First-principles data

At the DFT-HSE06 level, MnPb2NSb (P4/mmm) (remark: not the ground state; doubtful: it includes the strain energy of another functional's geometry) shows an E_f of 0.17 eV atom⁻¹.
According to DFT-PBEsol, Ga2Pu (P6/mmm) has an E_f of -0.51 eV atom⁻¹. In experiments on Ga2Pu (P6/mmm), the formation enthalpy is -189.9 kJ/mol (solution calorimetry).
According to MACE-MPA-0 (machine-learned potential), YLa3Zn2O8 (Amm2) has an E_f of -2.87 eV atom⁻¹.
According to DFT-HSE06, CuEuAs (I4_1md) (remark: doubtful: it includes the strain energy of another functional's geometry) has an E_f of -0.91 eV atom⁻¹.